| Compound | Space group | Case | observed | Functional | Result |
|---|---|---|---|---|---|
| wurtzite AlN | P63mc | at 6 GPa | AlN (P63mc) at ambient pressure: a = 3.11, c = 4.982 Å (fully relaxed); AlN (wurtzite, P63mc) at ambient pressure: density 3.25 g/cm³ (300 K) | GGA-PBEsol | lattice constant a 3.087 angstrom; c-axis lattice parameter 4.930 angstrom; ρ 3.346 g/cm³; mean nearest-neighbor separation 1.874 angstrom; d_min(Al–first shell) 1.874 angstrom; maximum distance from Al to its first-shell neighbors 1.886 angstrom |
| rock-salt strontium sulfide | - | - | volume 27.27 Å³/atom (diffraction) | GGA-PBE | volume 27.9 A^3/atom |